Calculated properties

NiCuAl2 (No. 123) by PBEsol -> heat of formation -0.46 eV/atom
La4SbP3 (Pm-3m) by PET-OMAD-S (machine-learned potential) -> heat of formation -1.26 eV/atom
half-Heusler TiPtSn (F-43m) by LAK -> heat of formation -0.88 eV/atom
BaSr2Hg3 (No. 164) by PBEsol -> heat of formation -0.58 eV/atom
rhombohedral NaN3 by WC -> heat of formation -0.14 eV/atom; vs measured: formation enthalpy = 22 kJ/mol, or 0.057 eV/atom (298 K)
YLu3Pt4Sb4 (P-43m) by optB88-vdW (remark: doubtful: it includes the strain energy of another functional's geometry) -> heat of formation -1.12 eV/atom
CaCuP (No. 194) by r2SCAN -> heat of formation -1.00 eV/atom
alpha-quartz SiO2 by LDA -> heat of formation -3.16 eV/atom; vs measured: formation enthalpy = -910.9 kJ/mol (298 K, Kubaschewski thermochemical tables)
Hf2CuAl (Fm-3m) by PET-MAD-S 1.6 (machine-learned potential) -> heat of formation -0.19 eV/atom
Ag2CuAl (No. 119) by PBEsol -> heat of formation -0.08 eV/atom
RbK3H4 (Pm-3m) by PBEsol -> heat of formation -0.20 eV/atom
KScTe2 (R-3m) by PBEsol -> heat of formation -1.24 eV/atom
Heusler LiNi2Sn by r2SCAN -> heat of formation -0.25 eV/atom
WSi (No. 221) by PET-OMAD-S (machine-learned potential) -> heat of formation 0.02 eV/atom
RbKTe (No. 216) by PBE -> heat of formation -1.01 eV/atom
LaPd2Pb (No. 123) by optB88-vdW -> heat of formation -0.54 eV/atom